DFT results

Compound & Space group & System & Theory & Calculated band gap [eV] & measured \\
\hline
AgKO6Ta2 & R32, rhombohedral & - & r2SCAN meta-GGA & 2.55 & - \\
Ba6Br2ClN3 & P-3m1, trigonal & - & HSE06 hybrid DFT & 1.91 & - \\
LaSeBr & R-3m & - & DD-r²SCANH with spin-orbit coupling & 4.09 & - \\
CsYZnSe3 & Cmcm & - & GW (G0W0@r²SCAN) & 3.79 & band gap = 2.29 eV ((001) face, optical) \\
Ruddlesden-Popper Ba2PbO4 & I4/mmm & start: r²SCAN & GW (G0W0@r²SCAN) & 2.70 & band gap = 1.7 eV (tetragonal, powder) \\
F11PPb3 & Amm2, orthorhombic & - & TASK & 6.95 & - \\
AlO4Ta & C2/m, monoclinic & - & HSE06 hybrid DFT & 5.81 & - \\
B2NbNi2V & P21/m, monoclinic & - & HSE06 hybrid DFT & 0.00 & - \\
AlBaCaNbO6 & F-43m, cubic & - & r2SCAN meta-GGA & 3.48 & - \\
Al2B4Ca2O11 & P-1, triclinic & - & an optimally tuned hybrid & 9.07 & - \\
Hg3Rh2S6 & C2/m, monoclinic & - & HSE06 hybrid DFT & 1.28 & - \\
Ce2In8Rh & P4/mmm, tetragonal & - & r2SCAN meta-GGA & 0.00 & band gap = 0 eV (a metal, no gap) \\
tetragonal Ruddlesden-Popper Hf2O7Sr3 & - & - & PBE0 & 6.02 & - \\
AsBeRu4Ta2 & P4/mmm, tetragonal & - & r2SCAN meta-GGA & 0.00 & - \\
HgSe2Sr & Pnma, orthorhombic & - & HSE06 hybrid DFT & 2.38 & - \\
In4IrLi & Cmme, orthorhombic & - & r2SCAN meta-GGA & 0.00 & - \\
F5InZr & P4mm, tetragonal & - & DFT (PBE) & 3.72 & - \\
CFeGaMn2 & C2/m, monoclinic & - & r2SCAN meta-GGA & 0.00 & - \\
F8MnSb & P21, monoclinic & - & r2SCAN meta-GGA & 1.07 & - \\
LiNiO2 & Cc, monoclinic & - & r2SCAN meta-GGA & 0.09 & LiNiO2 (R-3m): band gap = 0.4 eV (powder) \\
BaSb & Immm & - & r²SCAN+rVV10 & 0.20 & - \\
HLuSe & P-6m2, hexagonal & - & HSE06 hybrid DFT & 2.16 & - \\
FLuO & P4/nmm, tetragonal & - & HSE06 hybrid DFT & 6.30 & - \\
Br6Cs2InSn & P4/mmm, tetragonal & - & HSE06 hybrid DFT & 0.00 & - \\
Na2Mg(N3)4 & P2/m & - & HSE06 hybrid DFT & 4.71 & - \\
Bi2O2Se & I4/mmm, tetragonal & - & G0W0 with spin-orbit coupling & 0.98 & - \\
Al8BaSrTe14 & Pm, monoclinic & - & DD-r²SCANH with spin-orbit coupling & 2.49 & - \\
CoPRu & P-62m, hexagonal & - & r2SCAN meta-GGA & 0.00 & - \\
CuPt-ordered AlInP2 & - & - & r²SCANh & 2.15 & Al0.5In0.5P (alloy, F-43m): smallest direct gap = 2.61 eV (film, 6e+17 carriers per cm³, p-type cladding layer in laser structure, photoreflectance) \\
Cu2Be3S4 & P-4m2 & - & HSE06 hybrid DFT & 3.07 & - \\
Ba2BeF6 & P-3m1, trigonal & - & HSE06 hybrid DFT & 9.55 & - \\
AsCl2O12Rb5 & R3m, rhombohedral & - & DD-r²SCANH with spin-orbit coupling & 7.52 & - \\